ordered In0.5Al0.5P [I-42d, No. 122], biaxial ε∥ = +3%, (001) plane
functional: HSE06
computed smallest valence-to-conduction band gap at the same k-point: 2.021 eV
strain energy per atom: 14.09 meV atom⁻¹
average in-plane stress (σxx + σyy)/2 (tensile > 0): 3.198 GPa
measured: In0.5Al0.5P (zincblende random alloy, F-43m): smallest direct gap 2.6 eV (film, low-temperature optical absorption)

Ti2Mo [P4/mmm]
functional: SCAN
near-Fermi-level density of states (DOS, window half-width ≈ 0.2 eV): 1.646 states/eV per atom